crystal  space group  case  method  remark  calculated VBM–CBM gap [eV]  observed
α-stannous selenide  Pnma, orthorhombic  at the r2SCAN+rVV10 geometry  B3LYP  -  1.55  band gap = 0.9 eV (orthorhombic GeS type)
rock-salt magnesium monosulfide  -  -  B3LYP  -  4.16  -
orthorhombic barium dibromide  -  -  DFT (r2SCAN)  -  4.80  -
InSb2S4Cl  C2/m, monoclinic  at the r2SCAN+rVV10 geometry  G0W0@r²SCAN, plus r²SCAN's shift by spin-orbit coupling  -  2.31  band gap = 1.8 eV (UV-vis diffuse reflectance)
CsErZnSe3  Cmcm  -  AM05  4f levels left out  2.15  optical gap = 2.56 eV (for the face normal to the 10.9 Å axis, at an unstated temperature, by optical absorption, on a single crystal)
matlockite-type lead bromide fluoride  -  -  B3LYP  it relaxed far from the starting structure  4.31  -
SrSeO4  P21/c  -  r²SCANh  -  5.78  -
strontium monoaluminate  P21, monoclinic  using the r²SCAN-relaxed structure  G0W0@r²SCAN  -  7.33  optical gap = 6.5 eV (onset of fundamental absorption in VUV spectra)
orthorhombic ZnSb  Pbca  on the r2SCAN structure  PBE0  -  1.11  band gap = 0.53 eV (orthorhombic Pbca)
cubic tricopper nitride  -  -  r²SCAN0  -  1.66  optical gap = 1.92 eV (anti-ReO3, UV-vis absorption)
marcasite-type OsAs2  -  using the r²SCAN-relaxed structure  r²SCAN with spin-orbit coupling  -  0.77  optical gap = 0.9 eV (300 K, direct)
orthorhombic palladium diselenide  -  -  r²SCANh  -  1.04  band gap = 0.49 eV (layered pentagonal, 300 K, photoconductor spectral response)
BiSeI  Pnma  on the r2SCAN+rVV10 structure  G0W0@r²SCAN, plus r²SCAN's shift by spin-orbit coupling  -  1.61  band gap = 1.29 eV (powder, diffuse reflectance)
GaSm4SbS9  Aea2, orthorhombic  -  rev-vdW-DF2  4f levels left out  2.10  band gap = 2.23 eV (orthorhombic)
Ag2KSbS3  P-1, triclinic  using the r²SCAN-relaxed structure  HISS  -  2.95  -
PdCs2Se8  I41/acd, tetragonal  at the r2SCAN+rVV10 geometry  DD-r²SCANH with r²SCAN's spin-orbit coupling  -  2.36  -
EuLi2GeS4  I-42m, tetragonal  -  r²SCAN0  -  3.28  band gap = 2.54 eV
NaCl-type barium monosulfide  -  -  B3LYP  -  3.63  band gap = 3.81 eV (an indirect gap, at an unstated temperature)
spinel cadmium indium oxide  -  using the r²SCAN-relaxed structure  DD-RSH-CAM with spin-orbit coupling  -  3.61  -
CdCs2Ge3S8  P212121, orthorhombic  -  revPBE+D3  -  2.30  band gap = 3.38 eV (orthorhombic)
monazite-type samarium(III) phosphate  -  -  HSEsol  4f levels left out  7.62  -
K2ReH9  P-62m  -  B3LYP  -  6.78  -
Ba5B3O9F  Pnma, orthorhombic  using the r²SCAN-relaxed structure  G0W0@r²SCAN, plus r²SCAN's shift by spin-orbit coupling  -  6.62  optical gap = 5.42 eV (orthorhombic, Sr5(BO3)3F type, single crystal, 80 K, optical absorption)
cubic dimagnesium silicide  -  -  DFT (PBE)  -  0.21  band gap = 0.78 eV (0 K)